Calculated properties

[LDA] InGaNBi in P3m1: calculated band gap = 0.00 eV
[PBEsol] MgCdS2 in R3m, -3% biaxial strain in the (10-10) plane: calculated band gap = 1.77 eV
[r2SCAN] ordered Hg0.25Cd0.25Zn0.5O in P3m1: calculated band gap = 0.00 eV
[LAK] BWO in Aea2, +1.6% strain applied along the [001] axis: calculated band gap = 2.45 eV
[GW (G0W0 from PBE)] ordered Sc0.25In0.25Al0.5N in P2/m: calculated band gap = 2.79 eV
[RPBE] cubic Laves phase lanthanum dialuminide: calculated band gap = 0.00 eV [experimental value: band gap 0 eV (a metal, no gap)]
[PBE] ordered Hf0.25Ti0.75Si in P21/m, -2.25% strain applied along the [100] axis: calculated band gap = 0.00 eV
[PBEsol] CoMnAs2 in Pmn21: calculated band gap = 0.00 eV
[LDA] bismuth trisulfide in Pnma, +2% strain applied along the [010] axis: calculated band gap = 1.04 eV [experimental value: unstrained Bi2S3 (Pnma): band gap 1.3 eV (298 K)]
[LAK] ordered BaZr0.5Ti0.5O3 in Pmm2, -0.75% strain applied along the [001] axis: calculated band gap = 2.87 eV [experimental value: unstrained BaZr0.5Ti0.5O3 (alloy, Pm-3m): band gap 3.3 eV (diffuse reflectance)]
[r2SCAN] SrPbTi2O6 in P4/mmm: calculated band gap = 2.31 eV [experimental value: Pb0.5Sr0.5TiO3 (alloy): optical gap 3.55 eV (film)]
[LDA] ferrous oxide in I-4m2, 1.5 GPa: calculated band gap = 0.00 eV
[HSE06@PBE] antifluorite beryllium carbide, under biaxial strain of +1.6% in the (110) plane: calculated band gap = 1.79 eV
[HSE06] InGaSb2 in P3m1, -3% uniaxial strain along [11-20], other dimensions held (remark: doubtful: the step to a band edge, which was taken from another method's bands, may not hold here): calculated band gap = 0.00 eV [experimental value: unstrained Ga0.5In0.5Sb (alloy, F-43m): band gap 0.43 eV]
[rSCAN] magnesia in F-43m: calculated band gap = 4.36 eV [experimental value: MgO (rocksalt, Fm-3m): band gap 7.5 eV (approximate value)]
[HSE06@PBE] Ba2ZrSnO6 in P4/mmm: calculated band gap = 4.02 eV [experimental value: BaZr0.5Sn0.5O3 (alloy, Pm-3m): band gap 4.2 eV (UV-vis diffuse reflectance at room temperature)]
[PBE] magnesium metatitanate in Pm-3m, 8 GPa: calculated band gap = 1.77 eV [experimental value: MgTiO3 (geikielite, R-3) at ambient pressure: band gap 3.7 eV]
[r2SCAN+rVV10] cubic cesium lead tribromide in Pm-3m, 2 GPa: calculated band gap = 1.76 eV
[r2SCAN] LaInN2 in P4/mmm: calculated band gap = 0.00 eV
[r2SCAN] ordered ZrNCl0.5Br0.5, 2D sheet: calculated band gap = 2.08 eV
[HSE06] zirconium diselenide, 2D sheet, lattice parameters set to PtSe2 values: calculated band gap = 0.86 eV
[WC] Cd5ZnTe6 in P3m1: calculated band gap = 0.72 eV
[HSE06@PBE] RbLaS2 in R-3m, under biaxial strain of +1% in the (0001) plane: calculated band gap = 3.60 eV [experimental value: RbLaS2 (R-3m): band gap 3.84 eV (doped, band edge in photoluminescence excitation)]
[HSE06] GaYN2 in P3m1: calculated band gap = 2.10 eV
[HSE06] La3AgSiS7 in P63: calculated band gap = 2.82 eV
[PBEsol] ZnO, sheet: calculated band gap = 0.76 eV
[PBE] MoSSe in P-6m2, +4.5% shear strain between [1-100] and [0001]: calculated band gap = 0.64 eV [experimental value: MoSSe (Janus 1H monolayer, P3m1): optical gap 1.75 eV (monolayer, 77 K, photoluminescence)]
[PBEsol] KGeBiBr2 in P-6m2, 1.5 GPa: calculated band gap = 0.00 eV
[PBE0@PBE] SnGeTe2, sheet: calculated band gap = 1.69 eV
[HSE03] B5AlN6 in P31m: calculated band gap = 6.24 eV
[RPBE] Sn5C4Ge in P3m1: calculated band gap = 0.00 eV
[GW (G0W0 from PBE)] cubic perovskite barium titanium oxide, under biaxial strain of +2.4% in the (110) plane: calculated band gap = 2.77 eV [experimental value: unstrained BaTiO3 (Pm-3m): band gap 3.41 eV (thermal gap from high-temperature equilibrium conductivity (above 600 C), conductivity minimum vs PO2)]